Computed values

mBEEF run on Ca2Co4Ga5Ge (space group P1, triclinic), far pair finished: electronic DOS in a window of about ±0.4 eV centered on the Fermi energy = 0.565 states/eV per atom
mTASK run on filled β-manganese Co2Mo3N finished: electronic DOS in a window of about ±0.4 eV centered on the Fermi energy = 0.753 states/eV per atom, DOS spin polarization near E_F = -49.64 %, largest local spin magnetic moment μ_spin = 1.899 μB
HSE06 run on Al12Mn (space group Im-3, cubic), zinc atom occupying an aluminum lattice site (ZnAl), 1 in 24 finished: electronic DOS in a window of about ±0.4 eV centered on the Fermi energy = 0.243 states/eV per atom
HSE06 run on Heusler Co2GaMn (space group Fm-3m, cubic) finished: electronic DOS in a window of about ±0.4 eV centered on the Fermi energy = 0.592 states/eV per atom, DOS spin polarization near E_F = -50.94 %, largest local spin magnetic moment μ_spin = 3.598 μB; vs lab value: ordered moment 3 μB (L21, for Mn)
HISS run on RhSbZn (space group F-43m, cubic), neutral zinc vacancy (VZn), 24-atom cell finished: electronic DOS in a window of about ±0.4 eV centered on the Fermi energy = 0.415 states/eV per atom
r2SCAN run on C3HfNbW (space group P3m1, trigonal), nitrogen atom occupying a carbon lattice site (NC) (next to 3 Hf and 3 W), 8.33% N finished: electronic DOS in a window of about ±0.4 eV centered on the Fermi energy = 0.308 states/eV per atom
r2SCAN run on Ag5Pt7 (space group Pmm2, orthorhombic), zinc atom occupying a platinum lattice site (ZnPt) (site 1 of 5), 1 in 21 finished: electronic DOS in a window of about ±0.4 eV centered on the Fermi energy = 0.621 states/eV per atom
HSE12 run on Co5NbRuW (space group Pmm2, orthorhombic) finished: electronic DOS in a window of about ±0.4 eV centered on the Fermi energy = 0.291 states/eV per atom
r2SCAN run on TiAl3 (space group I4/mmm), V substituting for Ti (site 1 of 2), 12.5% V finished: electronic DOS in a window of about ±0.4 eV centered on the Fermi energy = 0.366 states/eV per atom
PBEsol run on Cd2NiPd4Pt3Sc4Zn2 (space group Fmm2, orthorhombic) finished: electronic DOS in a window of about ±0.4 eV centered on the Fermi energy = 0.434 states/eV per atom, enthalpy of mixing ΔH_mix from the P-4m2 end members Sc2Pt2Pd2ZnCd and Sc2Ni2Pd2ZnCd = 2.355 meV/atom
PBEsol run on L12 Fe3Ge finished: electronic DOS in a window of about ±0.4 eV centered on the Fermi energy = 0.936 states/eV per atom, largest local spin magnetic moment μ_spin = 2.147 μB; vs lab value: ordered moment 2.2 μB (for Fe, by magnetisation measurements)
r2SCAN run on TaNb2Ir (space group P42/mmc), neutral Ta vacancy, 32-atom cell finished: electronic DOS in a window of about ±0.4 eV centered on the Fermi energy = 0.666 states/eV per atom
PBEsol run on GaLa4Sb (space group C2/c, monoclinic), neutral lanthanum on the antimony site (LaSb), 24-atom cell finished: electronic DOS in a window of about ±0.4 eV centered on the Fermi energy = 1.145 states/eV per atom
PBEsol run on Al3As3B5P5 (space group P3m1, trigonal), sulfur atom occupying a phosphorus lattice site (SP) (site 1 of 5), 1 in 15 finished: electronic DOS in a window of about ±0.4 eV centered on the Fermi energy = 0.123 states/eV per atom
r2SCAN run on AgCo4MnTe8 (space group F-43m, cubic) finished: electronic DOS in a window of about ±0.4 eV centered on the Fermi energy = 0.299 states/eV per atom, DOS spin polarization near E_F = 16.54 %, largest local spin magnetic moment μ_spin = 4.052 μB
HSE06 run on CoTi2 (space group I4/mcm, tetragonal), neutral cobalt vacancy (VCo), 24-atom cell finished: electronic DOS in a window of about ±0.4 eV centered on the Fermi energy = 0.838 states/eV per atom